Simulation summary

Hf4HgF2 (P-3m1) by r2SCAN+rVV10 => volume per atom 18.3 Å3/atom
As2S3 (C2) by r2SCAN+rVV10 => volume per atom 24.1 Å3/atom; vs lab value: As2S3 (P21/c): volume = 23.38 Å³/atom (diffraction)
I6PdRb2 (Fm-3m) by PBE => volume per atom 42.0 Å3/atom; vs lab value: volume = 38.87 Å³/atom (diffraction)
AgF7V (C2/m) by r2SCAN+U => volume per atom 14.9 Å3/atom
LaLiO4Si (Pbcn) by HSE06 => volume per atom 11.6 Å3/atom
NaTe (P63/mmc), spin-paired calculation by HSE06 => volume per atom 32.4 Å3/atom
CrO4Ti (Cmmm) by PBE => volume per atom 10.2 Å3/atom
Br6Rb2Re (Fm-3m) by r2SCAN+rVV10 => volume per atom 31.4 Å3/atom
As4CsGaSi3 (Cm) by r2SCAN => volume per atom 28.4 Å3/atom
B2GdRe (Pnma) by r2SCAN => volume per atom 12.8 Å3/atom
K2O6RuTa (Fm-3m) by HSE06 => volume per atom 12.1 Å3/atom
CsCeCdSe3 (Cmcm) by r2SCAN => volume per atom 34.1 Å3/atom; vs lab value: volume = 32.91 Å³/atom (153 K, diffraction)
BaCu2Si2 (I4/mmm) by r2SCAN => volume per atom 18.9 Å3/atom
Y2Be2O5 (Cc) by r2SCAN => volume per atom 10.2 Å3/atom
RaCl2 (Fm-3m) by r2SCAN+rVV10 => volume per atom 34.8 Å3/atom
CdF6Hf (R-3) by r2SCAN+U => volume per atom 16.8 Å3/atom
Na2BeF4 (Fddd) by r2SCAN => volume per atom 11.8 Å3/atom; vs lab value: Na2BeF4 (P21/c): volume = 12.51 Å³/atom (diffraction)
InHf2NbO8 (P1) by r2SCAN => volume per atom 11.5 Å3/atom
IrMn3Pd2 (P4/mmm) by PBE => volume per atom 14.2 Å3/atom
HKS (P21/m) by r2SCAN => volume per atom 23.1 Å3/atom
Ba2Mn3P4Zn (C222) by r2SCAN => volume per atom 21.4 Å3/atom
Be3N2 (R-3c) by PBE => volume per atom 6.7 Å3/atom; vs lab value: Be3N2 (Ia-3): volume = 6.75 Å³/atom (diffraction)
CePtSi2 (Cmcm) by r2SCAN => volume per atom 19.1 Å3/atom; vs lab value: volume = 18.99 Å³/atom (diffraction)
Al2BeSb2Te (Imm2) by HSEsol => volume per atom 26.5 Å3/atom